Compound	Space group	System	Functional	Remark	Result	measured
Hg1 Te2 Zn1	P3m1, no. 156	-	Stillinger-Weber (force field)	-	mean atomic volume 30.9 Å³ per atom	-
In1 N4 Sc3	R-3m, no. 166	+1.5% [1-100] uniaxial strain	DFT (PBE)	-	strain energy per atom 2.616 meV atom⁻¹; stress along the uniaxial loading direction (positive for tension) 4.831 GPa	-
α-quartz silicon(IV) oxide	-	+3.6% biaxial (0001) strain at constant perpendicular cell length	DFT (PBEsol)	-	min. optical phonon freq. at Γ (imag. as negative) 88.98 cm-1; mean electronic dielectric constant ε∞ 2.388; polarization-averaged long-wavelength refractive index 1.545; birefringence Δn (ne − no) -0.002	unstrained SiO2 (quartz (amethyst), P3121): size of the birefringence 0.009 (single crystal); unstrained SiO2 (quartz, P3121): refractive index 1.544 (optical frequencies); unstrained SiO2 (α-quartz, P3121): electronic permittivity 2.4
L10 PtMn	-	-	DFT (PBEsol)	-	mean atomic volume 13.9 Å³ per atom	volume 14.66 Å³/atom (diffraction)
Hf4 Mg1 Pt1	C2/m, no. 12	-	TPSS	doubtful: it includes the strain energy of another functional's geometry	formation energy from the elements -0.32 eV/atom	-
Cd1 O7 Zn6	Imm2, no. 44	-	MACE-MPA-0 (machine-learned potential)	without LO-TO splitting	highest-frequency Γ mode without LO–TO splitting 514 cm-1	-
GeSi2O6	C222	+2% biaxial strain in the (100) plane	DFT (PBEsol)	-	mean atomic volume 15.2 Å³ per atom	-
Ge4 Si7 Sn1	Cm, no. 8	uniaxial strain ∥ [010]: +2.25%, transverse dimensions constant	DFT-LDA	-	hole conductivity effective mass (directional harmonic mean) 0.149 m_e	-
Au1 Bi1 S2	P3m1, no. 156	-	PET-OMat-S (machine-learned potential)	without LO-TO splitting	highest-frequency Γ mode without LO–TO splitting 271 cm-1	-
matlockite-type SrFCl	-	+2.4% biaxial (001) strain at constant perpendicular cell length	revPBE	doubtful	hole conductivity effective mass (directional harmonic mean) 1.693 m_e	-
Mn3 S2 Se1	I-4m2, no. 119	biaxial ε∥ = -3.6%, (001) plane	DFT-LDA	not the ground state	net spin moment 2.47 μB/atom	-
Co5 Ge2 Ni3 Si2	Pmm2, no. 25	-	AM05	-	density of states within about 0.4 eV of the Fermi energy 0.892 states/eV per atom; spin polarization near the Fermi level -5.88 %; largest atomic spin magnetic moment 0.184 μB	-
ScInN2	P3m1	-	DFT (PBEsol)	doubtful	hole conductivity effective mass (directional harmonic mean) 0.587 m_e	-
In6S2Se3Te4	Cm	-	PET-OMat-S+D3(BJ) (machine-learned potential)	-	min. optical phonon freq. at Γ (imag. as negative) 26.92 cm-1	-
Hg1 N2 Ti2	P4mm, no. 99	-	PET-OMAD-S (machine-learned potential)	-	min. optical phonon freq. at Γ (imag. as negative) -30.11 cm-1	-
Cr1 Nb1 Te4	-	isolated sheet, +2% equibiaxial in-plane strain	DFT (PBE)	-	density of states within about 0.2 eV of the Fermi energy 0.432 states/eV per atom; spin polarization near the Fermi level -13.33 %; largest atomic spin magnetic moment 2.740 μB; strain energy per atom 5.109 meV atom⁻¹; mean in-plane stress (σxx + σyy)/2 (negative in compression) 1.054 N/m	-
Ag1 Co1	Amm2, no. 38	-	EAM (force field)	-	mean atomic volume 14.3 Å³ per atom	-
zinc-blende SiGe	-	at a pressure of 4 GPa	HSE06@PBE	-	calculated bandgap 0.99 eV	Si0.5Ge0.5 (alloy, amorphous): optical gap 1.45 eV (film, hydrogenated a-Si,Ge:H, about 50 at.% Ge, glow discharge, Tauc plot)
Co6 Fe1 Mn1	P4/mmm, no. 123	-0.8% [110] uniaxial strain	MACE-MPA-0 (machine-learned potential)	-	mean atomic volume 11.2 Å³ per atom	-
Hf1 N2 Zr1	P4/mmm, no. 123	biaxial ε∥ = -1%, (001) plane	DFT (PBEsol)	-	cell parameter a 3.167 Å; length of lattice vector c 4.539 Å; ρ_calc 10.86 g/cc; average distance from each atom to its closest neighbor 2.239 Å; shortest center-to-vertex distance in the Hf coordination polyhedron 2.239 Å; longest Hf–neighbour distance in the first coordination sphere 2.269 Å	-
S8 Sn3 Zr1	-	isolated sheet, +1.2% equibiaxial in-plane strain	DFT (PBEsol)	-	E_vac − E_VBM 6.65 eV	-
TiNBr (titanium nitride bromide)	-	isolated sheet	HSE06 hybrid DFT	-	E_vac − E_VBM 6.98 eV	-
C2 Si1 Ta1	P3m1, no. 156	-	TPSS	-	formation energy from the elements 0.04 eV/atom	-
Co2 Ni1 Pt1 Si8	C2/m, no. 12	-	MACE-MPA-0 (machine-learned potential)	-	min. optical phonon freq. at Γ (imag. as negative) 62.78 cm-1	-